DFT results

| compound | space group | case | method | V/N [Å³ per atom] | lab value |
|---|---|---|---|---|---|
| cubic stannic oxide (SnO₂) | Fd-3m, cubic | - | rigid-ion Morse (force field) | 29.0 | SnO2 (P42/mnm): volume 11.97 Å³/atom (diffraction) |
| tetragonal lead zirconate titanate 50/50 (Pb₂ZrTiO₆) | P4/mmm, tetragonal | at a pressure of 3 GPa | LDA | 12.6 | - |